compound	space group	theory	remark	result	measured
Pb4V2O4(Se2O5)(SeO3)4	Fdd2	PBE+D3	D3 may have made this false	calculated lowest direct bandgap 2.30 eV	-
Mg₃SrSiN₄	I4₁/a	vdW-DF2	-	calculated band-gap energy 2.5 eV	band gap 3.9 eV
karrooite (magnesium dititanate)	-	MACE-MPA-0 (a learned potential that was trained on PBE), at its own relaxed structure and not DFT's	-	enthalpy of formation -2.9 eV/atom	formation enthalpy -2509 kJ/mol (298 K, NIST-JANAF thermochemical tables)
Co₂Sr₂O₅	Ima2	vdW-DF-cx	-	local spin moment on Co 2.44 μ_B; local spin moment on O 0.36 μ_B	ordered moment 3.12 μB (for Co, give or take 0.13, the larger of two, on the octahedral site, at 10 K, by neutron diffraction, on a powder)
hcp rhenium	P6₃/mmc	r2SCAN meta-GGA	-	aggregate shear modulus 182 GPa; isotropic modulus of elasticity E 472 GPa; orientation-averaged Poisson's ratio 0.298; elastic tensor component C11 653 GPa; elastic tensor component C12 290 GPa; elastic tensor component C13 224 GPa	shear modulus 181 GPa (polycrystal, 298 K), Young's modulus 460 GPa (hcp, 293 K), Poisson's ratio 0.29 (single crystal, Hill average of measured single-crystal constants), C11 618.2 GPa (hexagonal, single crystal, 298 K), C12 275.3 GPa (hexagonal, single crystal, 298 K), C13 206 GPa (single crystal, 300 K)
D8m pentavanadium trisilicide	-	PET-OMat (a learned potential that was trained on PBE), at its own relaxed structure and not DFT's	-	enthalpy of formation -0.6 eV/atom	formation enthalpy -395 kJ/mol
Cr₂₃C₆	Fm3̄m	HSE06 hybrid DFT	-	volume 12 Å³/atom	volume 10.41 Å³/atom (diffraction)
orthorhombic barium bromide	Pnma	r²SCAN+rVV10	-	cohesive energy per atom 4.29 eV/atom	cohesive energy 3.97 eV per atom
GaZr₂	I4/mcm	revPBE	-	lattice constant a 6.753 angstrom; c lattice constant 5.481 angstrom	a = 6.712, c = 5.443 Å (CuAl2 type)
tetragonal thallium monoselenide	I4/mcm	revPBE	-	volume 32 Å³/atom	volume 28.02 Å³/atom (diffraction)
BiTeI	P3m1	HSE06 hybrid DFT	-	calculated band-gap energy 1.9 eV	band gap 0.38 eV
LBO (lithium triborate)	Pna2₁	r²SCAN+rVV10	-	enthalpy of formation -2.6 eV/atom	formation enthalpy -1113.7 kcal/mol for Li2B6O10, or -2.683 eV/atom (polycrystal, 298 K, solution calorimetry)
L12 PtFe₃	-	r²SCAN+rVV10	-	volume 13 Å³/atom	volume 12.97 Å³/atom (diffraction)
calcium fluoride phosphate (Ca₅(PO₄)₃F)	P6₃/m	vdW-DF-cx	-	K_0 90 GPa	bulk modulus 94 GPa (apatite, powder, natural mineral, isotropic compact, extrapolated from high pressure to full density, ultrasonic wave propagation)
Magnéli phase W₁₀O₂₉	-	revPBE	-	enthalpy of formation -2.0 eV/atom	formation enthalpy -16200 kJ/mol for W20O58 (monoclinic)
demicheleite-(Br) (bismuth sulfobromide)	Pnma	BLYP	it relaxed far from the starting structure	enthalpy of formation -0.5 eV/atom	formation enthalpy -168.2 kJ/mol (powder, 298 K, decomposition pressure measurements)